Calculated properties

ThHf₂O₆ (space group P2₁/c) was studied in DFT-r2SCAN, where its high-frequency relative permittivity equals 4.54, its wavenumber of the lowest optical phonon at the Γ point equals 50 1/cm and its maximum phonon frequency ω_max at Γ (with NAC) equals 779 1/cm. Hf₂B₂O₇ (space group Pnma) was studied in DFT-r2SCAN, where its high-frequency relative permittivity equals 3.92, its wavenumber of the lowest optical phonon at the Γ point equals 80 1/cm and its maximum phonon frequency ω_max at Γ (with NAC) equals 1183 1/cm. scheelite-type lead(II) tungstate (space group I4₁/a) was studied in DFT-r2SCAN, where its high-frequency relative permittivity equals 4.57, its wavenumber of the lowest optical phonon at the Γ point equals 59 1/cm and its maximum phonon frequency ω_max at Γ (with NAC) equals 918 1/cm. Measurements on PbWO4 (I41/a) find an electronic permittivity of 4.3 (single crystal, in the basal plane, 293 K, infrared reflectivity oscillator fit). Within DFT-r2SCAN, Mg₂Te₃O₈ (space group C2/c) is found to have a high-frequency relative permittivity of 3.69, a wavenumber of the lowest optical phonon at the Γ point of 64 1/cm and a maximum phonon frequency ω_max at Γ (with NAC) of 795 1/cm. Zr(TeO₃)₂ (space group P2₁/c) was studied in DFT-r2SCAN, where its high-frequency relative permittivity equals 4.38, its wavenumber of the lowest optical phonon at the Γ point equals 64 1/cm and its maximum phonon frequency ω_max at Γ (with NAC) equals 863 1/cm. AlTaO4 (space group C2/m) was studied in DFT-r2SCAN, where its high-frequency relative permittivity equals 3.65, its wavenumber of the lowest optical phonon at the Γ point equals 97 1/cm and its maximum phonon frequency ω_max at Γ (with NAC) equals 1049 1/cm. Ba₃₅ZnO₃₆ (space group P3m1) was studied in r2SCAN0, where its high-frequency relative permittivity equals 3.70, its wavenumber of the lowest optical phonon at the Γ point equals 46 1/cm and its maximum phonon frequency ω_max at Γ (with NAC) equals 516 1/cm. Within HSE06, on the structure from r2SCAN, orthorhombic gadolinium orthoaluminate is found to have a high-frequency relative permittivity of 3.93. Within DFT-r2SCAN, Ba₂ThZrO₆ (space group P2₁/c) is found to have a high-frequency relative permittivity of 4.23, a wavenumber of the lowest optical phonon at the Γ point of 31 1/cm and a maximum phonon frequency ω_max at Γ (with NAC) of 743 1/cm. Within DFT-r2SCAN, Ra₃(AsO₄)₂ (space group R-3m) is found to have a high-frequency relative permittivity of 3.28, a wavenumber of the lowest optical phonon at the Γ point of 47 1/cm and a maximum phonon frequency ω_max at Γ (with NAC) of 876 1/cm. YAlO3 (space group Pbcm) was studied in r2SCANh, where its high-frequency relative permittivity equals 3.77, its wavenumber of the lowest optical phonon at the Γ point equals 60 1/cm and its maximum phonon frequency ω_max at Γ (with NAC) equals 792 1/cm. When YAlO3 (orthorhombic distorted perovskite (Pbnm), Pnma) is measured, the electronic permittivity is 3.677 (single crystal, along a, 300 K, spectroscopic ellipsometry). Within DFT-r2SCAN, K₂Ba₂Te₃ (space group I2₁3) is found to have a high-frequency relative permittivity of 5.01. ordered Hf₀.₂₅Zr₀.₇₅O₂ (space group I-42m) was studied in DFT-r2SCAN, where its high-frequency relative permittivity equals 4.99, its wavenumber of the lowest optical phonon at the Γ point equals 73 1/cm and its maximum phonon frequency ω_max at Γ (with NAC) equals 740 1/cm. BeCo₂Al₆O₁₂ (space group R-3m) was studied in HSE06, on the structure from r2SCAN+U, where its high-frequency relative permittivity equals 3.18. Within DFT-HSE06, SrCa2WO6 (space group R3) is found to have a high-frequency relative permittivity of 3.67, a wavenumber of the lowest optical phonon at the Γ point of 128 1/cm and a maximum phonon frequency ω_max at Γ (with NAC) of 830 1/cm. BiAlO₃ (space group Pcca) was studied in DFT-r2SCAN, where its high-frequency relative permittivity equals 4.37, its wavenumber of the lowest optical phonon at the Γ point equals 27 1/cm and its maximum phonon frequency ω_max at Γ (with NAC) equals 842 1/cm.